DFT results

## LaCo4Al3 (space group R-3m)
PET-OMat-S (machine-learned potential) results
remark: without LO-TO splitting
highest optical phonon frequency at Γ: 384 cm-1

## 2H-SiC (space group P63mc), ε_[11-20] = +1%, uniaxial
GGA-PBEsol results
remark: without LO-TO splitting
highest optical phonon frequency at Γ: 826 cm-1
experiment: unstrained SiC (3-layer polytype, F-43m): highest zone-centre phonon = 795 cm⁻¹ (Raman)

## MgCuZn (space group Pm)
vdW-DF2 results
DOS within ~0.2 eV of EF: 0.301 states/eV per atom

## CdAu5Al (space group P4/mmm)
PET-OMat-S (machine-learned potential) results
volume: 18.7 Å^3/atom

## tetragonal Cu2ZnI4 (copper zinc iodide) (space group I-42m)
PET-MAD-S 1.6 (machine-learned potential) results
volume: 31.0 Å^3/atom

## orthorhombic NbTi3C4 (niobium titanium carbide) (space group Cmmm)
GGA-PBEsol results
λ: 0.399
mean free path le of conduction electrons at 300 K: 8.564 nm

## hexagonal ScZrN (scandium zirconium nitride) (space group P-6m2)
HSE12s results
remark: without LO-TO splitting
highest optical phonon frequency at Γ: 576 cm-1

## trigonal Br1 Cl1 Nb1 (space group P3m1)
r²SCAN+D3(BJ) results
remark: doubtful: the cells may be in different spin or electronic states, so their differences needn't come from the stated change
lowest zone-centre optic mode frequency (negative when imaginary): 159.8 cm-1

## monoclinic I2 Na1 O6 Rb1 (space group Pm)
HSE12s results
lowest zone-centre optic mode frequency (negative when imaginary): -45.05 cm-1

## monoclinic Cd1 Mg2 S3 Se1 Zn1 (space group Cm)
GGA-PBEsol results
conduction-band effective mass: 0.19 m₀

## AlBN2 (space group Pmc21), +1% biaxial strain in the (001) plane
r²SCAN results
a: 2.853 angstrom
unit-cell parameter b: 5.053 angstrom
lattice parameter c: 4.530 angstrom
calculated density: 3.346 g/cm³
mean NN distance: 1.667 angstrom
distance from boron to the closest atom in its first coordination shell: 1.560 angstrom

## monoclinic AlGaV2O8 (aluminum gallium vanadium oxide) (space group C2/m)
GGA-PBEsol results
remark: doubtful
conduction-band effective mass: 4.68 m₀

## Ga3AlAs3Sb (space group R3m)
r²SCAN results
a: 4.093 angstrom
lattice parameter c: 40.19 angstrom
calculated density: 4.980 g/cm³
mean NN distance: 2.475 angstrom

## rhombohedral CaZrO3 (calcium zirconium oxide) (space group R-3c)
r²SCAN results
lowest zone-centre optic mode frequency (negative when imaginary): -137.3 cm-1
average high-frequency dielectric constant: 4.229
direction-averaged n(0): 2.057
ne − no: -0.041
experiment: CaZrO3 (orthorhombic perovskite, Pnma): refractive index = 2.06 (at 589 nm, greatest principal value)

## trigonal Hf2 Se3 Te3 Ti1 (space group P3m1), ε_[11-20] = +3%, uniaxial
rVV10 results
remark: without LO-TO splitting
highest optical phonon frequency at Γ: 239 cm-1

## rhombohedral FrBiBr6 (francium bismuth bromide) (space group R-3)
HSE results
computed minimum direct band gap: 1.361 eV